Benchmark for RbYTe2 (P63/mmc)

### Lattice constant c
| source | value | notes |
|---|---|---|
| DFT (r2SCAN) | 17.06 Å | calculated |
| DFT-PBEsol | 16.84 Å | calculated |
| lab | 17.29 Å | - |

### Lattice constant a
| source | value | notes |
|---|---|---|
| DFT-PBEsol | 4.438 Å | calculated |
| DFT (r2SCAN) | 4.514 Å | calculated |
| lab | 4.43 Å | - |